We ran r²SCAN+rVV10 on α-aluminium oxide (R-3c, rhombohedral) and found that its shear modulus G is 167 GPa and its modulus of elasticity is 412 GPa. In the lab, it shows a shear modulus of 163 GPa (trigonal, polycrystal, 293 K) and a Young's modulus of 380 GPa (α).
We ran r2SCAN meta-GGA on lithiowodginite (LiO8Ta3) and found that its volume is 11 Å³ per atom. As measured, it has a volume of 11.41 Å³/atom (diffraction).
We ran PET-MAD corrected by r²SCAN, by classical dynamics at 300 K on tetragonal Ni2ScSi2 (I4/mmm, tetragonal) (temperature: 1600) and found that its linear thermal expansivity at room temperature by molecular dynamics using an interatomic potential corrected by density functional theory is 11.9 ppm/°C.
When orthorhombic B3Co10Fe (Cmc2_1, orthorhombic) is calculated with r2SCAN meta-GGA, the maximum local magnetic moment is 3.00 Bohr magnetons, the spontaneous magnetization is 1.53 T, the spin polarization ratio at the Fermi energy (absolute value) is 60 % and the FM stabilisation energy against the most favourable competing order is 30 meV per magnetic atom.
When a (110) slab of cubic CrIr3 (Pm-3m, cubic) is calculated with r2SCAN meta-GGA, the γ_surf is 3.0 J m⁻².
When orthorhombic Ba2O5Se (Pnma, orthorhombic) is calculated with HSE06 hybrid DFT, the theoretical direct band gap is 4.52 eV.
We ran r2SCAN meta-GGA on a (201) slab of cubic InPdTi6 (Pm-3, cubic) and found that its electron work function is 3.9 eV.
We ran r²SCAN+rVV10 on monoclinic Fe(C4H8O2)Cl2·2H2O (P2_1/c, monoclinic) and found that its incompressibility is 18 GPa.
When orthorhombic Pd4SiSn (Pmc2_1, orthorhombic) is calculated with r²SCAN+rVV10, the magnetization M is 0.0 μ_B/atom.
We ran r²SCANh on orthorhombic AsPZn (I2_12_12_1, orthorhombic) and found that its theoretical direct band gap is 2.29 eV, its crystallographic density Dx is 4.76 g/cm^3 and its decomposition energy ΔEd (compound minus competing phases) is 111 meV per atom.
We ran r2SCAN meta-GGA on cubic Tc2TiV (Fm-3m, cubic) and found that its incompressibility is 243 GPa.
We ran r2SCAN meta-GGA on double perovskite barium yttrium niobate and found that its volume is 15 Å³ per atom. In the lab, Ba2YNbO6 (Fm-3m) shows a volume of 14.99 Å³/atom (diffraction).
We ran HSE06 hybrid DFT on antiperovskite NSbSr3 (Pm-3m, cubic) and found that its bulk modulus calculated with the HSE06 hybrid functional is 49.5 GPa, its elastic shear modulus μ at the HSE06 level is 41 GPa and its E (HSE06) is 97 GPa.
We ran r²SCANh on Sr4Ge3O10 (Cmce) and found that its theoretical direct band gap is 5.34 eV, its crystallographic density Dx is 5.608 g/cm^3 and its decomposition energy ΔEd (compound minus competing phases) is 85 meV per atom.
We ran r²SCAN+rVV10 on a (22-1) slab of monoclinic BrCu6I5 (Cm, monoclinic) and found that its γ_surf is 0.3 J m⁻².
We ran r²SCAN+rVV10 on C4N4Te (P212121) and found that its volume is 16 Å³ per atom. In the lab, it shows a volume of 16.72 Å³/atom (173 K, diffraction).
When a (001) slab of monoclinic Cd2NSb3Sn2 (C2, monoclinic) is calculated with r2SCAN meta-GGA, the γ_surf is 0.4 J m⁻².
When orthorhombic Ag2FeSe4Sn (Pmn2_1, orthorhombic) is calculated with r²SCAN+rVV10, the magnetization M is 0.0 μ_B/atom.
We ran r²SCAN+U on triclinic GeO6V2 (P-1, triclinic) and found that its crystallographic density Dx is 4.83 g/cm^3 and its decomposition energy ΔEd (compound minus competing phases) is 58 meV per atom.
We ran r2SCAN meta-GGA on hexagonal P12Ru19Zr5 (P-62m, hexagonal) and found that its volume is 14 Å³ per atom.
When tetragonal BeTe2Zn (I-42d, tetragonal) is calculated with HSE06 hybrid DFT, the theoretical direct band gap is 2.83 eV.
We ran r2SCAN meta-GGA on rhombohedral Fe3Mg2Mn (R-3m, rhombohedral) and found that its shear modulus G is 51 GPa and its modulus of elasticity is 124 GPa.
We ran HSE06 hybrid DFT on monoclinic Ca5O6V (C2/m, monoclinic) and found that its theoretical direct band gap is 3.23 eV, its crystallographic density Dx is 3.68 g/cm^3 and its decomposition energy ΔEd (compound minus competing phases) is 25 meV per atom.
When keutschite (AgAsCu2S4) is calculated with r2SCAN meta-GGA, the crystallographic density Dx is 4.68 g/cm^3, the decomposition energy ΔEd (compound minus competing phases) is 21 meV per atom and the cohesive energy is 3.41 eV atom⁻¹.
When monoclinic Bi3Fe4GdO12 (Pm, monoclinic) is calculated with r²SCAN+U, the theoretical direct band gap is 2.40 eV.
We ran diffusion Monte Carlo on cohesion (with LDA's fixed nodes, against r²SCAN+rVV10) on orthorhombic lithium rhodanide (LiSCN) (Pnma, orthorhombic) and found that its DMC correction to E_coh is -0.07 eV atom⁻¹.
When cubic Co5LiS8 (F-43m, cubic) is calculated with r2SCAN meta-GGA, the formation energy is -0.6 eV atom⁻¹.
When 1T-zirconium(IV) selenide is calculated with HSE06 hybrid DFT, the theoretical direct band gap is 1.88 eV and the theoretical Eg^SOC is 0.93 eV. In the lab, ZrSe2 (P-3m1) shows a smallest direct gap of 1.61 eV and a band gap of 1.2 eV.
We ran GW (G0W0@r²SCAN) on calcite-type scandium orthoborate (R-3c, rhombohedral) and found that its theoretical band-gap energy is 7.6 eV.
When triclinic Hf7O16Ti (P1, triclinic) is calculated with a learned potential, at 300 K with vibrations, on a structure that the potential relaxed and DFT didn't, the finite-temperature volume V at room temperature (MLIP, vibrations included) is 10.98 Å³ per atom.
When rhombohedral Co11Ge5Mn4 (R-3m, rhombohedral) is calculated with r²SCAN+DMFT at 600 K with a fixed double counting, the proportion of states on the magnetic ions at the poorer edge of the DMFT band gap, defined as 0 if the gap is absent or set by a broad band is 0.00 % and the DMFT lasting moment m averaged over the Mn sites is 3.38 Bohr magnetons.
When antiperovskite CFe3Sn is calculated with r2SCAN meta-GGA, the shear modulus G is 80 GPa and the modulus of elasticity is 203 GPa.